First-principles data

LDA (VWN) predicts that Ti2Co (I4/mmm) has a DOS near EF (about ±0.2 eV) of 0.943 states/eV per atom, a mean carrier speed at the Fermi energy of 2.592 10⁵ m/s and a maximum spin magnetic moment on a single atom of 0.000 μB.
MGGAC gives PtSe3TeZr (Cm, monoclinic) a DOS near EF (about ±0.2 eV) of 0.107 states/eV per atom.
HSE06 hybrid DFT gives SbY (P4/mmm, tetragonal) (remark: doubtful: it relaxed to a cell whose proportions differ from the given one's by over 8%) a DOS near EF (about ±0.2 eV) of 0.342 states/eV per atom and a mean carrier speed at the Fermi energy of 4.761 10⁵ m/s.
SCAN predicts that cubic LaFeO3 (Pm-3m) has a DOS near EF (about ±0.2 eV) of 0.295 states/eV per atom, a spin polarization near the Fermi level of -34.05 % and a maximum spin magnetic moment on a single atom of 3.728 μB. In the lab, LaFeO3 (orthorhombic perovskite, Pnma) shows an ordered moment of 4.6 μB (for Fe).
HSE03 gives Co3Cu2Ru2 (C2/m, monoclinic) (lattice fixed to that of Co3Ni2Cu2) a DOS near EF (about ±0.2 eV) of 0.416 states/eV per atom, a spin polarization near the Fermi level of 17.92 % and a maximum spin magnetic moment on a single atom of 2.045 μB.
HSE06 hybrid DFT gives MgTaCu4 (F-43m) a DOS near EF (about ±0.2 eV) of 0.456 states/eV per atom.
r2SCAN meta-GGA gives Ni3Au2Ga2 (C2/m) (on the lattice of Pd3Au2Ga2) a DOS near EF (about ±0.2 eV) of 0.605 states/eV per atom, an arithmetic mean of the Voigt and Reuss shear moduli of 10.00 GPa, an E_VRH of 28.51 GPa, a Hill-averaged Poisson ratio of 0.425, a longitudinal wave velocity of the polycrystalline aggregate of 2.711 km s⁻¹ and an aggregate shear-wave velocity VS of 0.977 km s⁻¹.
DFT (PBEsol) gives Al3Cu4 (I4/mmm) (+1% uniaxial strain along [001], other dimensions held) a DOS near EF (about ±0.2 eV) of 0.195 states/eV per atom and an energy relative to the unstrained structure of 0.563 meV atom⁻¹.
DFT (PBEsol) gives Ge2Nb (I4/mmm, tetragonal) (+1.5% (001) biaxial strain, out-of-plane dimension fixed) a DOS near EF (about ±0.2 eV) of 0.324 states/eV per atom, a mean carrier speed at the Fermi energy of 6.771 10⁵ m/s, an energy relative to the unstrained structure of 7.871 meV atom⁻¹ and a mean in-plane stress σ∥ (positive = tensile) of 5.287 GPa.
MS-B86bl predicts that C40 Si2V (+0.5% equibiaxial strain in (11-20)) has a DOS near EF (about ±0.2 eV) of 0.567 states/eV per atom, an energy relative to the unstrained structure of 1.008 meV atom⁻¹ and a mean in-plane stress σ∥ (positive = tensile) of 2.353 GPa.
DFT (PBEsol) gives AgSrZn (P-62m, hexagonal) a DOS near EF (about ±0.2 eV) of 0.661 states/eV per atom.
DFT (PBEsol) predicts that Pt6SbTa (P4/mmm, tetragonal) has a DOS near EF (about ±0.2 eV) of 0.753 states/eV per atom.
LAK gives CuTi3 (Pm-3m, cubic) a DOS near EF (about ±0.2 eV) of 1.516 states/eV per atom and a mean carrier speed at the Fermi energy of 1.634 10⁵ m/s.
MS-PBEl predicts that BaO6Ru2Sr (Imm2, orthorhombic) (uniaxially strained by +0.75% along [001]) has a DOS near EF (about ±0.2 eV) of 0.245 states/eV per atom, a spin polarization near the Fermi level of -87.78 % and a maximum spin magnetic moment on a single atom of 1.376 μB.
SCAN+rVV10 predicts that FeCo7 (P-6m2) has a DOS near EF (about ±0.2 eV) of 0.876 states/eV per atom, a spin polarization near the Fermi level of -72.20 % and a maximum spin magnetic moment on a single atom of 2.762 μB.
r2SCAN meta-GGA gives CeCoGeH (P4/nmm, tetragonal) (-2.4% equibiaxial strain in (110)) (remark: doubtful: the average over energy may be far from the value at the Fermi level itself, and can even change the other way) a DOS near EF (about ±0.2 eV) of 0.896 states/eV per atom.